First-principles data

PET-OMAD-S (machine-learned potential) run on YScInN₃ in I4mm, No. 107 finished: min. optical phonon freq. at Γ (imag. as negative) = 112.6 cm^-1
DFT (r2SCAN) run on CsK₂MnF₅ in P4/mbm, No. 127 finished: net magnetization = 0.56 μ_B/atom
DFT (r2SCAN) run on SnTa₃CGe₃ in Cm, No. 8 finished: DOS within ~0.2 eV of E_F = 0.339 states/eV per atom
DFT (r2SCAN) run on HgF2 in Fm-3m finished: Poisson's ratio (Voigt–Reuss–Hill average) = 0.411
DFT-PBEsol run on IrCoNiSi₆ in Imm2, No. 44 finished: average volume per atom = 13.5 Å^3/atom
DFT-PBEsol run on SnGeC in Imm2, No. 44 finished: DOS within ~0.2 eV of E_F = 0.318 states/eV per atom
DFT-PBEsol run on La₂PdNiGa₄ in Amm2, No. 38 finished: average volume per atom = 19.9 Å^3/atom
DFT-PBE run on Mg₃ZnO₄ in Pm-3m, No. 221 finished: electron effective mass m* = 0.27 mₑ
DFT-PBE run on BCT-ZnO, under uniaxial strain of -1.5% in the [100] direction finished: computed min. direct gap = 0.838 eV [experiment: unstrained ZnO (P63mc): band gap 3.2 eV (300 K)]
LDA (VWN) run on Fe₃HgC in Pm-3m, No. 221 finished: net magnetization = 0.88 μ_B/atom
DFT-PBE run on Co in Fm-3m, No. 225 (remark: doubtful) finished: average volume per atom = 10.3 Å^3/atom [experiment: volume 11.13 Å³/atom (291 K, diffraction)]
DFT (r2SCAN) run on TaNbC in P3m1, No. 156, (0001) biaxial strain, ε = -1.5% finished: DOS within ~0.2 eV of E_F = 0.242 states/eV per atom
DFT-PBE run on InVSe₄ in Cmmm, No. 65, at 5 GPa finished: net magnetization = 0.10 μ_B/atom
DFT (LDA) run on AlGaB2N4 in P-42m (remark: doubtful) finished: hole eff. mass (directional harmonic avg.) = 0.672 mₑ
DFT (r2SCAN) run on Ta₂W₃VC₆ in Cm, No. 8 finished: average volume per atom = 10.6 Å^3/atom
PET-OMat-S (machine-learned potential) run on Ta₃Co₈Al in R3m, No. 160, at 5 GPa finished: average volume per atom = 12.1 Å^3/atom